Computed values

Formula & Symmetry & Case & Method & Remark & Result & experimental value \\
\hline
rock salt SrO & #225 & - & AM05 & - & harmonic mean of the directional hole effective masses 0.836 m₀; shear modulus (VRH average) 62.18 GPa; polycrystalline Young's modulus (Hill) 152.4 GPa; c$_{11}$ 182.9 GPa; c$_{12}$ 47.37 GPa; c$_{44}$ 58.72 GPa & shear modulus 59 GPa (cubic, 293 K, polycrystal average from single-crystal data), Young's modulus 143 GPa (cubic, polycrystal, 293 K), C11 160.1 GPa (rock salt, single crystal), C12 46 GPa (rocksalt), C44 58 GPa \\
Cr8InGa & P4/n & 2 + 2 superlattice & DFT (PBEsol) & - & enthalpy of formation 0.13 eV/atom & - \\
GaHf$_2$C & #166 & - & vdW-DF-C09 & doubtful: it includes the strain energy of another functional's geometry & enthalpy of formation -0.83 eV/atom & - \\
Mn3Fe3Co2 & Pmm2 & 1 + 1 superlattice & PET-OMat-S (machine-learned potential) & - & atomic volume 10.3 Å³/atom & - \\
NbHfCSe & #187 & - & PET-OMAD-S (machine-learned potential) & - & B$_0$ 172 GPa & - \\
NbTaNaLiSe$_6$ & #38 & (2+2) SL & AM05 & - & electron effective mass 0.90 m₀ & - \\
Ru$_2$ZrSiGe & #59 & (2+2) SL & HSE06 hybrid DFT & - & theoretical electronic band gap 0.00 eV & - \\
hcp Nb & #194 & - & r2SCAN meta-GGA & - & N(E) within ~0.4 eV of E$_F$ 1.297 states/eV per atom & - \\
ZnPdPtSc & #119 & - & DFT-LDA & - & N(E) within ~0.4 eV of E$_F$ 0.409 states/eV per atom & - \\
K2TaNbO6 & R3m & 1 + 1 superlattice & HSE06 hybrid DFT & - & atomic volume 12.8 Å³/atom & - \\
AlB2-type NbB$_2$ & #191 & - & HSE06 hybrid DFT & - & enthalpy of formation -0.81 eV/atom & formation enthalpy -60 kcal/mol (298 K) \\
Ag$_2$Y$_2$SiGe & #164 & (2+2) SL & r2SCAN-L & doubtful: it includes the strain energy of another functional's geometry & enthalpy of formation -0.54 eV/atom & - \\
AmOCl & #129 & - & TM & - & magnetic moment per atom 2.00 μB per atom & - \\
GeSe$_2$ & #122 & - & DFT (PBEsol) & - & threshold energy for strong absorption (10 per micrometer) 1.986 eV; reflectance R at λ = 589 nm 39.81 %; refractive index n (λ = 589 nm) 4.178; optical constant k at λ = 589 nm 0.975; refractive index n (λ = 193 nm) 1.860; optical constant k at λ = 193 nm 2.024 & GeSe2 (phase not stated): refractive index 2.65 (at 589 nm, least principal value) \\
AuW$_3$ & #223 & - & MS1 & - & N(E) within ~0.4 eV of E$_F$ 0.667 states/eV per atom & - \\
YMg$_2$Ge$_2$ & #139 & - & DFT (PBEsol) & - & atomic volume 20.6 Å³/atom & - \\
Cd3MgSe2S2 & R3m & 2 + 2 superlattice & PET-MAD-S 1.6 (machine-learned potential) & - & c$_{44}$ 13.84 GPa; Γ-point frequency of the computational cell's topmost phonon branch 362.9 cm-1; polycrystalline Poisson's ratio ν (Hill average) 0.368; longitudinal acoustic velocity (polycrystalline average) 4.030 km s⁻¹; transverse wave speed c$_T$ in a polycrystalline solid 1.840 km s⁻¹; Debye temperature (elastic) 207.4 K & - \\
Ir$_2$FeCr & #25 & (1+1) SL & optB88-vdW & - & N(E) within ~0.4 eV of E$_F$ 0.967 states/eV per atom & - \\
Zn$_2$NaCsP$_2$ & #99 & - & HSE06 hybrid DFT & - & enthalpy of formation -0.44 eV/atom & - \\
InScTe$_2$ & #164 & (1+1) SL & DFT (PBEsol) & - & N(E) within ~0.4 eV of E$_F$ 0.202 states/eV per atom & - \\
GaBaSb & #156 & - & r2SCAN meta-GGA & - & enthalpy of formation -0.83 eV/atom & - \\
NbCoGe & Pnma & - & MACE-MPA-0 (machine-learned potential) & - & enthalpy of formation -0.46 eV/atom & - \\
AlCuCoRu & #99 & - & DFT-LDA & - & magnetic moment per atom 0.36 μB per atom & - \\
Au$_2$Ni$_2$ZrHfSi$_4$ & #115 & (2+2) SL & HSE06 hybrid DFT & - & theoretical electronic band gap 0.00 eV & - \\
MoPdCo2Ge2 & P4mm & - & optB88-vdW & doubtful: it includes the strain energy of another functional's geometry & enthalpy of formation -0.06 eV/atom & - \\
CaNiPdGeSi & P4/nmm & 1 + 1 superlattice & MS-PBEl & - & N(E) within ~0.4 eV of E$_F$ 0.502 states/eV per atom & - \\
PdTa & #129 & - & r2SCAN meta-GGA & - & atomic volume 16.4 Å³/atom & - \\
cubic Laves phase Cr$_2$Ta & - & - & MACE-MPA-0 (machine-learned potential) & - & atomic volume 13.9 Å³/atom & Cr2Ta (P63/mmc): volume 14.11 Å³/atom (diffraction) \\
Ti$_3$Zr$_3$Sc$_2$P$_4$ & #31 & (2+2) SL & r2SCAN meta-GGA & - & enthalpy of formation -1.14 eV/atom & - \\
CsHTe & #11 & - & r2SCAN+D3(BJ)-ATM & - & atomic volume 38.8 Å³/atom & - \\
RuCoCuGa & P4mm & - & HSE06 hybrid DFT & doubtful & enthalpy of formation -0.04 eV/atom & - \\
Fe$_3$MnZr$_2$Hf$_2$ & #99 & (2+2) SL & MACE-MPA-0 (machine-learned potential) & - & shear modulus (VRH average) 71.55 GPa; polycrystalline Young's modulus (Hill) 183.2 GPa; Γ-point frequency of the computational cell's topmost phonon branch 249.3 cm-1; polycrystalline Poisson's ratio ν (Hill average) 0.281; longitudinal acoustic velocity (polycrystalline average) 4.843 km s⁻¹; transverse wave speed c$_T$ in a polycrystalline solid 2.674 km s⁻¹ & - \\